Calculated properties

Formula  Space group  Case  Theory  Remark  Result  expt.
LiCuAsP3  P21  -  r²SCAN+rVV10  -  bulk modulus 69 GPa  -
(111)-oriented CuC₂H₆SeCl surface  #14  -  r²SCAN+rVV10  -  surface energy 0.21 J/m²  -
ordered Mg₀.₂₅Zn₀.₇₅Au  #166  -  r2SCAN  -  spin polarisation of the current, negative for the minority spin 0.00 %; lowest plasma frequency of any direction 8.04 eV; highest plasma frequency of any direction 8.67 eV; resistivity times mean free path 9.7 10⁻¹⁶ Ω m²; resistivity times mean free path, along the best axis 9.3 10⁻¹⁶ Ω m²; resistivity times mean free path, along the worst axis 10.8 10⁻¹⁶ Ω m²  -
Nb₇In  #229  -  r²SCAN+rVV10  -  formation energy -0.02 eV per atom  -
Pd₂Pt₈As₃Se₅  #1  -  r2SCAN  -  formation energy -0.37 eV per atom  -
ordered In₁.₅Al₀.₅Ge₀.₅Si₀.₅As₂  #31  -  r²SCAN+rVV10  -  formation energy -0.31 eV per atom  -
Ca₂Ga₂O₅  #46  -  r2SCAN  -  volume 12.1 Å³ per atom  -
Y2W3O12  C2/c  temperature: 300  Boltzmann equation in PET-MAD, on a structure that the potential relaxed and DFT didn't  -  mean lattice thermal conductivity at 300 K by the Boltzmann equation in a learned potential 1.47 W/(m K); lattice thermal conductivity in its best direction at 300 K by the Boltzmann equation in a learned potential 1.65 W/(m K); lattice thermal conductivity in its worst direction at 300 K by the Boltzmann equation in a learned potential 1.33 W/(m K); ratio of the best direction's lattice thermal conductivity to the worst's at 300 K by the Boltzmann equation in a learned potential 1.24; mean lattice thermal conductivity with one isotope of each element at 300 K by the Boltzmann equation in a learned potential 1.47 W/(m K); mean width of the phonons, as a share of their frequency, at 300 K by the Boltzmann equation in a learned potential 3.30 %  -
copper metasilicate  #62  temperature: 300  Boltzmann equation in the hybrid HSE06  without scattering by spins  mean lattice thermal conductivity at 300 K by the Boltzmann equation in HSE06 13.53 W/(m K); lattice thermal conductivity in HSE06 at 300 K in the worst direction 9.79 W/(m K); ratio of the lattice thermal conductivity in HSE06 at 300 K in the best direction to that in the worst 2.1  -
(211)-oriented Sc₂O surface  #224  -  r²SCAN+rVV10  -  surface energy 1.17 J/m²  -
(11-20)-oriented Th₂Zn₁₇ surface  #166  -  r2SCAN  -  surface energy 1.28 J/m²  -
B22P3SeS3  P-3m1  -  r2SCAN  -  magnetic moment 0.00 μB per atom  -
ordered Mg₀.₅Hg₀.₅As₄  #4  temperature: 300  Boltzmann equation in r²SCAN  -  mean lattice thermal conductivity at 300 K by the Boltzmann equation in r2SCAN 0.62 W/(m K); lattice thermal conductivity in its worst direction at 300 K by the Boltzmann equation in r2SCAN 0.53 W/(m K); ratio of the best direction's lattice thermal conductivity to the worst's at 300 K by the Boltzmann equation in r2SCAN 1.28; mean width of the phonons, as a share of their frequency, at 300 K by the Boltzmann equation in r2SCAN 2.91 %; share of the lattice thermal conductivity that is tunnelling between modes at 300 K by the Boltzmann equation in r2SCAN 20.44 %  -
scandium aluminate  #161  -  TASK  -  theoretical excess of the least direct gap over the band gap in TASK 0.13 eV  -
h-magnesia  #194  temperature: 300, grain: 20  HSE06  -  lattice thermal conductivity along c at 300 K by the Boltzmann equation in HSE06 121.80 W/(m K)  MgO (Fm-3m): thermal conductivity = 37.7 W/(m K) (298 K)
Heusler Co₂TaAl  -  -  r2SCAN  -  largest atomic moment 1.18 μB; magnetisation 0.45 T; size of the spin polarisation at Fermi level 100 %; lead of parallel spins over the best other order 131 meV per magnetic atom  ordered moment = 0.75 μB (for Co), saturation moment per atom = 0.375 μB (L2_1)
CsScO₂  #61  -  r²SCAN+rVV10  -  formation energy -2.97 eV per atom  -
Na2SnGeBr6  R3  (10-10) surface  r²SCAN+rVV10  -  surface energy 0.22 J/m²  -
RbTlS₂  #140  -  r2SCAN  -  volume 28.5 Å³ per atom  -
PbSn2GeTe4  Cm  -  Boltzmann equation in r²SCAN+rVV10  -  share of the lattice thermal conductivity that is tunnelling between modes at 300 K by the Boltzmann equation in r2SCAN 20.02 %; ratio of the best direction's lattice thermal conductivity to the worst's at 300 K by the Boltzmann equation in r2SCAN 1.30; lattice thermal conductivity in its worst direction at 300 K by the Boltzmann equation in r2SCAN 0.97 W/(m K); mean width of the phonons, as a share of their frequency, at 300 K by the Boltzmann equation in r2SCAN 3.81 %; mean lattice thermal conductivity at 300 K by the Boltzmann equation in r2SCAN 1.15 W/(m K)  -
beta-disodium disulfide  -  -  r²SCAN+rVV10  -  formation energy -1.01 eV per atom  formation enthalpy = -398 kJ/mol, or -1.03 eV/atom (powder, 298.15 K, experimental value quoted from the National Bureau of Standards tables)
lithium metavanadate  #4  -  r²SCAN, of the electrons alone, at long wavelengths  -  birefringence 0.137; refractive index 1.762  -
Hf₂TiTaAl₃  #183  -  r2SCAN  -  theoretical band gap 0.00 eV  -
calcite-type scandium borate  #167  -  HSE06  -  volume 10.0 Å³ per atom  volume = 9.93 Å³/atom (diffraction)
(101)-oriented ZnSi₂As₂Te₂ surface  #113  -  r2SCAN  -  ionization energy 5.11 eV  -
Zr₂CI₂  #164  -  r²SCAN+D4  -  magnetic moment 0.00 μB per atom  -
2H-copper scandium oxide  -  -  r²SCAN+U  -  bulk modulus 148 GPa  -
NaCu₃S₃  #194  -  r²SCAN, from the optical spectrum  -  plasma energy of the free electrons 3.61 eV  -
Fe2TiSi  Fm-3m  -  r2SCAN  -  density 6.93 g/cm³; energy above competing phases -37 meV/atom; cohesive energy 5.20 eV/atom  -
ordered Ga₀.₇₅Al₀.₂₅P  #121  -  Boltzmann equation in the hybrid HSE06  -  share of the lattice thermal conductivity that is tunnelling between modes at 300 K by the Boltzmann equation in HSE06 0.19 %; ratio of the best direction's lattice thermal conductivity to the worst's at 300 K by the Boltzmann equation in HSE06 1.01; lattice thermal conductivity in its worst direction at 300 K by the Boltzmann equation in HSE06 57.99 W/(m K); mean width of the phonons, as a share of their frequency, in HSE06 at 300 K 0.6 %; mean lattice thermal conductivity in HSE06 at 300 K 58.25 W/(m K)  -
Cu₃MoO₆  #205  temperature: 300  Boltzmann equation in r²SCAN+U  -  mean width of the phonons, as a share of their frequency, in r2SCAN+U at 300 K 6.4 %; share of the lattice thermal conductivity that is tunnelling between modes in r2SCAN+U at 300 K 37 %  -
FeTaO4  I41md  temperature: 300  Boltzmann equation in PET-OMat, on a structure that the potential relaxed and DFT didn't  -  mean lattice thermal conductivity at 300 K by the Boltzmann equation in a learned potential 7.29 W/(m K); lattice thermal conductivity in its best direction at 300 K by the Boltzmann equation in a learned potential 9.02 W/(m K); lattice thermal conductivity in its worst direction at 300 K by the Boltzmann equation in a learned potential 6.43 W/(m K); ratio of the best direction's lattice thermal conductivity to the worst's at 300 K by the Boltzmann equation in a learned potential 1.40; mean lattice thermal conductivity with one isotope of each element at 300 K by the Boltzmann equation in a learned potential 7.30 W/(m K); mean width of the phonons, as a share of their frequency, at 300 K by the Boltzmann equation in a learned potential 2.58 %  -